Within r2SCAN+rVV10, ZrTiN2Cl2 (Pmm2) (remark: doubtful) is found to have a mean electron mass of 0.55 m_e.

Ni3Co2Fe (P2/m, monoclinic) was studied in EAM (force field), where its bulk modulus equals 169 GPa.

GaAlIn2P3As (Pmm2, orthorhombic) was studied in GW (G0W0 from PBE), where its theoretical band gap equals 1.4 eV.

antiperovskite InLa3N (Pm-3m, cubic) was studied in DFT-PBE, where its lowest optical phonon at the zone centre (negative if imaginary) equals 79.89 cm⁻¹.

Within DFT-r2SCAN, NbFeCa2O6 (P4/mmm, tetragonal) (remark: doubtful: it includes the strain energy of another functional's geometry) is found to have an energy of formation of -2.8 eV/atom.

Within PET-OMat-S (machine-learned potential), Cd2Mg2Se3Te (Cm, monoclinic) ((001)-plane biaxial strain: -1.2%) is found to have an energy relative to the unstrained cell of 1.406 meV/atom and a mean in-plane stress, positive in tension of -0.640 GPa.

Within DFT-r2SCAN, TaAgRb2S4 (Fddd, orthorhombic) (remark: doubtful) is found to have a mean electron mass of 1.80 m_e.

Within rSCAN, TiCoSi4 (Amm2) is found to have a density of states within about 0.2 eV of the Fermi level of 0.536 states/eV per atom.

Within DFT-PBEsol, ordered In0.5Ga0.5N (P3m1, trigonal) ((0001)-plane biaxial strain: +2%) is found to have a lowest optical phonon at the zone centre (negative if imaginary) of 108.8 cm⁻¹.

Within DFT-PBEsol, fluorite CdF2 (Fm-3m, cubic) ((001)-plane biaxial strain: -1.2%) is found to have a lowest optical phonon at the zone centre (negative if imaginary) of 222.9 cm⁻¹, a mean electronic relative permittivity of 2.910, a long-wavelength refractive index (mean over directions) of 1.706 and a birefringence (extraordinary less ordinary index) of 0.009. Measurements on unstrained CdF2 (Fm-3m) find an electronic permittivity of 2.4 and a refractive index of 1.55 (at 589 nm).

Within PBE+U, EuMnSe2 (Pnma) is found to have a largest spin moment on one atom of 6.720 μB.

Within CHGNet 0.3.0+D3(BJ) (machine-learned potential), Al2GaP2As (Imm2, orthorhombic) (shear strain of +3% between the [001] and [100] directions) (remark: without LO-TO splitting) is found to have a top optical phonon of 351 cm-1.

hexagonal-diamond Ge ((10-10)-plane biaxial strain: -2.4%) was studied in SCAN (remark: doubtful: the k-mesh, or the interpolation on it, may be too coarse), where its lowest optical phonon at the zone centre (negative if imaginary) equals 49.23 cm⁻¹.

FeN (P6_3/mmc, hexagonal) was studied in DFT-PBE, where its net moment equals 0.8 μB/atom.

Au7Pt (Fm-3m, cubic) was studied in PET-OMat-S (machine-learned potential), where its longitudinal speed of sound in a polycrystal equals 3.036 km/s, its transverse speed of sound in a polycrystal equals 0.926 km/s and its elastic Debye temperature equals 120.8 K.

InGaO3 (R32) (-1.5% biaxial strain in the (10-10) plane) was studied in PET-OMAD-S (machine-learned potential), where its energy relative to the unstrained cell equals 4.152 meV/atom and its mean in-plane stress, positive in tension equals -4.089 GPa.

WSSe (P-3m1, trigonal) (uniaxial strain ∥ [11-20]: -0.75%) was studied in CHGNet 0.3.0+D3(BJ) (machine-learned potential), where its volume equals 19 Å³/atom.

In2YKP2 (Pmm2, orthorhombic) (pressurized to 3 GPa) was studied in PET-OMat-S (machine-learned potential), where its volume equals 25 Å³/atom.

Ce2Al2GeSi (Imm2) (+2% uniaxial strain along [001]) was studied in DFT-PBE, where its lattice constant a equals 4.196 Å, its lattice constant b equals 4.214 Å, its lattice constant c equals 15.02 Å, its density equals 5.438 g/cm³, its mean distance to the nearest neighbour equals 2.707 Å and its shortest distance from Al to its first shell of neighbours equals 2.441 Å.

ordered Ge0.5Sn0.5O (Pma2, orthorhombic) was studied in vdW-DF-cx (remark: doubtful: it includes the strain energy of another functional's geometry), where its energy of formation equals -1.3 eV/atom.

Within DFT-PBE, AlGaNAs (Pmm2, orthorhombic) (uniaxial strain ∥ [100]: +0.75%) (remark: doubtful) is found to have a density of states within about 0.2 eV of the Fermi level of 0.143 states/eV per atom.

AlSb (P4/mmm, tetragonal) was studied in DFT (LDA), where its lowest optical phonon at the zone centre (negative if imaginary) equals 97.61 cm⁻¹.

Ni2Ti2TaSi3 (Pm, monoclinic) (same cell size and shape as HfTi2Ni2Si3) was studied in DFT (LDA), where its theoretical band gap equals 0.0 eV.

Within PBE+D3(BJ), 2H-WSe2 ((0001)-plane biaxial strain: -3%) is found to have a volume of 19 Å³/atom. As measured, unstrained WSe2 (P63/mmc) has a volume of 20.26 Å³/atom (diffraction).